ZrNiSi2 (space group Pmn21), -1% biaxial strain in the (010) plane; PBE; average volume per atom: 14 A^3/atom
KFeCl3 (space group Pnma), -1.5% biaxial strain in the (010) plane; PBEsol; computed bandgap energy: 0.0 eV
defect chalcopyrite ZnGa2Se4 (space group I-4), +2% biaxial strain in the (001) plane; PBEsol (remark: without LO-TO splitting); highest Γ-point phonon frequency: 246 cm-1 [experiment: unstrained ZnGa2Se4 (I-4): highest zone-centre phonon 259 cm⁻¹ (room-temperature Raman)]
monoclinic Cs2PdI2F4 (space group #12), +0.5% uniaxial strain along [010]; PBE; b: 7.414 Å
cubic La<sub>2</sub>MnTiS<sub>6</sub> (space group Fm-3m); MACE-MPA-0 (machine-learned potential); lowest zone-centre optic mode frequency (negative when imaginary): -151.8 cm-1
tetragonal Ta<sub>3</sub>W<sub>2</sub>Al<sub>5</sub> (space group P4/mmm); PBE; DOS within ~0.2 eV of E<sub>F</sub>: 0.566 states/eV per atom
hexagonal Co<sub>2</sub>Si (space group P6<sub>3</sub>/mmc); PET-OMat-S (machine-learned potential); heat of formation: -0.4 eV per atom [experiment: Co2Si (Pnma): formation enthalpy -27.6 kcal/mol (298 K, listed as formation energy)]
half-Heusler TiPtSn, +3% (001) biaxial strain, out-of-plane dimension fixed; r2SCAN; E<sub>strain</sub>: 32.12 meV atom⁻¹; ⟨σ<sub>∥</sub>⟩ (tension positive): 8.601 GPa